DFT results

Crystal  Space group  Case  expt.  Method  Remark  Highest zone-center phonon [cm-1]
cubic AgLuMg2  F-43m, #216  -  -  HSE  without LO-TO splitting  246
orthorhombic Ag2GeS2Te  Imm2, #44  -  -  GGA-PBEsol  without LO-TO splitting  380
monoclinic ordered Ga0.25Sc0.25In0.5N  Cm, #8  +1% equibiaxial strain in (100)  -  MACE-MPA-0 (machine-learned potential)  without LO-TO splitting  542
orthorhombic ScLaO3  -  uniaxially strained by +2.4% along [010], zero transverse strain  -  r2SCAN+D3(BJ)-ATM  without LO-TO splitting  656
tetragonal Zn6CuFe  P4/mmm, #123  -  -  GGA-PBEsol  not the ground state; without LO-TO splitting  232
rutile SnO2  P42/mnm  -0.75% biaxial strain in the (100) plane  unstrained SnO2 (rutile, P42/mnm): highest zone-centre phonon 777 cm⁻¹ (single crystal, B2g mode)  PET-MAD-S 1.6 (machine-learned potential)  without LO-TO splitting  763
tetragonal Ga2InP3  I-4m2, #119  under 2 GPa pressure  -  GAM  without LO-TO splitting  366
AgIn2AsSe2  I-4m2  -  -  r²SCAN  without LO-TO splitting  220
tetragonal InAgMg2Se4  I-42m, #121  -0.75% equibiaxial strain in (100)  -  HSE  without LO-TO splitting  279
trigonal VMgCaI6  P312, #149  -1% equibiaxial strain in (0001)  -  r2SCAN+D3(BJ)  without LO-TO splitting  235
rhombohedral Mg3Ba3AsN2H3  R3, #146  -  -  MACE-MPA-0 (machine-learned potential)  without LO-TO splitting  1094
L12 TaIr3  Pm-3m  at 6 GPa  -  r²SCAN  without LO-TO splitting  186
cubic Ni4N  -  -2.4% equibiaxial strain in (001)  -  PET-OMat-S (machine-learned potential)  without LO-TO splitting  665
orthorhombic Sn2Ge4SiC  Fmm2, #42  +1.6% [001] uniaxial strain  -  GGA-PBEsol  without LO-TO splitting  545
CsLiMgO2  C2/m  -  -  MACE-MPA-0 (machine-learned potential)  without LO-TO splitting  547
trigonal FeBaSeO6  P312, #149  in the unit cell of BaFeTeO6  -  GGA-PBEsol  without LO-TO splitting  673
half-Heusler PdYSb  F-43m, #216  -  -  GGA-PBEsol  without LO-TO splitting  179
MgAl2Se4  P-42m  -  -  r2SCAN+D3(BJ)  without LO-TO splitting  424
orthorhombic ordered Ge0.5Si0.5O2  Cmmm, #65  under 3 GPa pressure  -  GGA-PBEsol  without LO-TO splitting  894
CaSc2Cu3  P4/mmm  -  -  GGA-PBEsol  without LO-TO splitting  231
rhombohedral In4HgSb4S  R3m, #160  uniaxially strained by +2% along [1-100], zero transverse strain  -  CHGNet 0.3.0 (machine-learned potential)  without LO-TO splitting  209
rhombohedral FeCsF6  R-3m, #166  -  -  HISS  without LO-TO splitting  705
Pb3CdTe4  Pmmm  +2% biaxial strain in the (001) plane  -  GFN1-xTB (tight binding)  without LO-TO splitting  156
tetragonal ordered Zr0.5Ti2.5WZn2  I4/mmm, #139  -  -  r²SCAN  without LO-TO splitting  276
orthorhombic Zr2HfLu  Cmmm, #65  -  -  GGA-PBEsol  without LO-TO splitting  142
delafossite CuAlO2  R-3m  +1.6% uniaxial strain along [11-20], other dimensions held  unstrained CuAlO2 (delafossite, R-3m): highest zone-centre phonon 767 cm⁻¹ (powder, Raman spectroscopy)  r²SCAN  without LO-TO splitting  763
rhombohedral CrTiC2  R3m, #160  -  -  vdW-DF3-opt2  without LO-TO splitting  720
MgAl2GeN4  I-42m  -  -  GGA-PBEsol  without LO-TO splitting  715
CdZnIn4O8  F-43m  -  -  PET-OMAD-S (machine-learned potential)  without LO-TO splitting  615
Cu2CdSiSe2Te2  Fmm2  -  -  PET-MAD-S 1.6+D3(BJ) (machine-learned potential)  without LO-TO splitting  379
BaCaMgTe3  Cmcm  +1.5% biaxial strain in the (100) plane  -  r²SCAN  without LO-TO splitting  278
orthorhombic CuCoW  Imm2, #44  in the unit cell of WCoPt  -  PET-OMat-S (machine-learned potential)  without LO-TO splitting  205